We ran AM05 on orthorhombic PdPtSi₂ [Pmc2₁] and found that its calculated band gap is 0.00 eV.
We ran HSE06 on rhombohedral MgCd₂ZnTe₄ [R3m] and found that its calculated band gap is 1.84 eV.
We ran HSE06 on rhombohedral In₄GaP₂As₃ [R3m] and found that its calculated band gap is 0.63 eV.
When tetragonal SiGe₄C [I4̄m2] (at 3 GPa) is calculated with HISS (remark: doubtful), the calculated band gap is 0.40 eV.
When 2H-MoTe₂ (-0.5% strain applied along the [112̄0] axis) is calculated with M08-HX, the calculated band gap is 2.99 eV. Experiment gives unstrained MoTe2 (2H hexagonal, P63/mmc) a band gap of 0.83 eV.
We ran HSE06 on NiInCu2 [I-4m2] and found that its calculated band gap is 0.00 eV.
We ran r2SCAN+SOC on NbMnTe4 [P2/m] and found that its calculated band gap is 0.00 eV.
When tetragonal BaAuSb [I4₁md] is calculated with MS-PBEl, the calculated band gap is 0.00 eV.
We ran PBEsol+DMFT on cubic MgRuNiAl [F4̄3m] and found that its calculated band gap is 0.00 eV.
We ran revPBE0 on MgCu2GeSe4 [I-42m] (+3% uniaxial strain along [001], other dimensions held) and found that its calculated band gap is 1.77 eV.
When monoclinic MgIn₂O₄ [P2₁/m] is calculated with DD-PBE0, the calculated band gap is 3.74 eV.
We ran WC on tetragonal MgCdPb₂P₄ [I4̄] and found that its calculated band gap is 0.00 eV.